Calculated properties

chalcopyrite ZnSnP2 was studied in r2SCAN, of the electrons alone, at long wavelengths, where its refractive index n equals 3.250 and its n_max − n_min equals 0.004.
Within r2SCAN, of the electrons alone, at long wavelengths, RbTlWO4 (C2/c) is found to have a refractive index n of 1.831 and a n_max − n_min of 0.098.
Li2MgTiO4 (C2) was studied in r2SCAN, of the electrons alone, at long wavelengths, where its refractive index n equals 2.076 and its n_max − n_min equals 0.036.
K2CuTaO4 (P4/mmm) was studied in r2SCAN, of the electrons alone, at long wavelengths, where its refractive index n equals 2.083 and its n_max − n_min equals 0.175.
cubic Ho2Ge2O7 was studied in r2SCAN, of the electrons alone, at long wavelengths, where its refractive index n equals 2.018 and its n_max − n_min equals 0.000.
Rb3TaO4 (Pmmn) was studied in r2SCAN, of the electrons alone, at long wavelengths, where its refractive index n equals 1.604 and its n_max − n_min equals 0.010.
Within r2SCAN, of the electrons alone, at long wavelengths, Dion–Jacobson RbLaTa2O7 is found to have a refractive index n of 1.962 and a n_max − n_min of 0.141.
PdPS (P21/c) was studied in r2SCAN, of the electrons alone, where its refractive index n equals 3.860 and its n_max − n_min equals 0.762.
β-PbO (Pbcm) was studied in PBEsol, of the electrons alone, at long wavelengths, where its refractive index n equals 2.636 and its n_max − n_min equals 0.223. Experiment gives it a refractive index of 2.61 (mineral optics) and a size of the birefringence of 0.2 (massicot).
SiSeS (I212121) was studied in r2SCAN, of the electrons alone, where its refractive index n equals 2.302 and its n_max − n_min equals 0.027.
Be2SiO4 (R-3) was studied in r2SCAN, of the electrons alone, at long wavelengths, where its refractive index n equals 1.656 and its n_max − n_min equals 0.014. Experimentally, it has a refractive index of 1.66 (at 589.3 nm) and a size of the birefringence of 0.016 (phenakite, single crystal, at 589 nm).
Within r2SCAN, of the electrons alone, CsNbO3 (Pm-3m) is found to have a refractive index n of 2.589 and a n_max − n_min of 0.000.
Within r2SCAN, of the electrons alone, at long wavelengths, Cs4Ta3SbF24 (R-3) is found to have a refractive index n of 1.426 and a n_max − n_min of 0.001.
CsLaW2O8 (P-3m1) was studied in r2SCAN, of the electrons alone, at long wavelengths, where its refractive index n equals 1.634 and its n_max − n_min equals 0.038.
Within r2SCAN, of the electrons alone, at long wavelengths, CaSiF6 (Fm-3m) is found to have a refractive index n of 1.335 and a n_max − n_min of 0.000.
Within r2SCAN, of the electrons alone, ZnBe3Se4 (P-43m) is found to have a refractive index n of 2.403 and a n_max − n_min of 0.000.
Within r2SCAN, of the electrons alone, at long wavelengths, AlVO4 (P3121) is found to have a refractive index n of 1.710 and a n_max − n_min of 0.019.
Within r2SCAN, of the electrons alone, at long wavelengths, Nb2O5 (I-4) is found to have a refractive index n of 2.291 and a n_max − n_min of 0.010. As measured, Nb2O5 (B, C2/c) has a refractive index of 2.64 (at 632.8 nm).
KNaMg2F6 (Amm2) was studied in r2SCAN, of the electrons alone, at long wavelengths, where its refractive index n equals 1.397 and its n_max − n_min equals 0.003.
Within r2SCAN, of the electrons alone, at long wavelengths, Ga2Si4O11 (P1) is found to have a refractive index n of 1.561 and a n_max − n_min of 0.040.
Within r2SCAN, of the electrons alone, at long wavelengths, YCuZnP2 (P3m1) is found to have a refractive index n of 3.951 and a n_max − n_min of 0.165.
TlReO4 (I41/a) was studied in r2SCAN, of the electrons alone, at long wavelengths, where its refractive index n equals 1.886 and its n_max − n_min equals 0.025.
Within r2SCAN, of the electrons alone, at long wavelengths, B3As2PO12 (C2) is found to have a refractive index n of 1.714 and a n_max − n_min of 0.030.
PbICl (Pnma) was studied in r2SCAN, of the electrons alone, where its refractive index n equals 2.397 and its n_max − n_min equals 0.254.
Sc2WO6 (P212121) was studied in PBEsol, of the electrons alone, at long wavelengths, where its refractive index n equals 2.333 and its n_max − n_min equals 0.051.
Within r2SCAN, of the electrons alone, at long wavelengths, Li3In3W2O12 (R3) is found to have a refractive index n of 2.130 and a n_max − n_min of 0.020.
BeAl2S4 (I-42m) was studied in r2SCAN, of the electrons alone, where its refractive index n equals 2.158 and its n_max − n_min equals 0.005.
Within r2SCAN, of the electrons alone, at long wavelengths, NaAlSiS4 (I-4) is found to have a refractive index n of 2.035 and a n_max − n_min of 0.008.
NaAlF4 (C2) was studied in r2SCAN, of the electrons alone, at long wavelengths, where its refractive index n equals 1.313 and its n_max − n_min equals 0.011.
Within r2SCAN, of the electrons alone, at long wavelengths, InGaSe3 (P61) is found to have a refractive index n of 2.584 and a n_max − n_min of 0.015.
Y6MoO12 (R-3) was studied in r2SCAN, of the electrons alone, at long wavelengths, where its refractive index n equals 2.110 and its n_max − n_min equals 0.057.
CaPb2F6 (P-62m) was studied in r2SCAN, of the electrons alone, at long wavelengths, where its refractive index n equals 1.820 and its n_max − n_min equals 0.040.